DFT results

Ni3O4 (Fd-3m) by DFT-LDA => density of states within about 0.4 eV of the Fermi level 0.692 states/eV per atom
rock-salt HfN (Fm-3m, cubic) by CHGNet 0.3.0 (machine-learned potential) => bulk modulus 248 GPa [experimental value: bulk modulus = 306 GPa (rock salt)]
LiAlO2 (P4_12_12, tetragonal), +1% (001) biaxial strain by rigid-ion Morse (force field) => energy relative to the unstrained cell 0.686 meV/atom, mean in-plane stress, positive in tension 1.115 GPa
α-Si3N4 (P31c, trigonal) by DFT (r2SCAN) => calculated band gap 5.3 eV [experimental value: optical gap = 5.6 eV (powder, diffuse reflectance edge)]